{"compound": "Sn3Ge2S10", "space_group": "P-3m1", "system": "-2.4% biaxial strain in the (0001) plane", "method": "DSH", "computed electronic band gap [eV]": 1.71}
{"compound": "CoBa₂I₆", "space_group": "C2/m", "method": "M08-SO", "computed electronic band gap [eV]": 4.53}
{"compound": "Zn₃WN₄", "space_group": "I4̄2m", "method": "HSE06", "computed electronic band gap [eV]": 3.33, "experimental value": "Zn3WN4 (Pmn21): band gap = 4.0 eV (powder, diffuse reflectance)"}
{"compound": "SrMgZn", "space_group": "P4/nmm", "method": "AM05", "computed electronic band gap [eV]": 0.00}
{"compound": "γ-Ge₃N₄", "space_group": "Fd3̄m", "system": "-1.5% strain applied along the [111] axis", "method": "MN15", "computed electronic band gap [eV]": 5.06}
{"compound": "Zr₂SSeTe₂", "space_group": "R3m", "method": "HISS", "computed electronic band gap [eV]": 1.02}
{"compound": "AgInS₂", "space_group": "P4̄m2", "method": "HSEsol", "computed electronic band gap [eV]": 1.24, "experimental value": "AgInS2 (I-42d): band gap = 1.86 eV (300 K, polarized electroreflectance)"}
{"compound": "HfZrSe₂Te₂", "space_group": "C2/m", "system": "biaxially strained by -2.4% in the (100) plane", "method": "optB86b-vdW", "computed electronic band gap [eV]": 0.00}
{"compound": "ScZrBi", "space_group": "P4/nmm", "method": "HSE06", "computed electronic band gap [eV]": 0.00}
{"compound": "Dy2CN2O2", "space_group": "P-3m1", "system": "on the lattice of La2CN2O2", "method": "HSE06", "computed electronic band gap [eV]": 0.00}
{"compound": "Sn₂ClF₅", "space_group": "I4mm", "method": "evGW0@PBEsol", "computed electronic band gap [eV]": 5.08}
{"compound": "ordered In₀.₅Ga₀.₅Ni", "space_group": "P4/mmm", "method": "vdW-DF2", "computed electronic band gap [eV]": 0.00}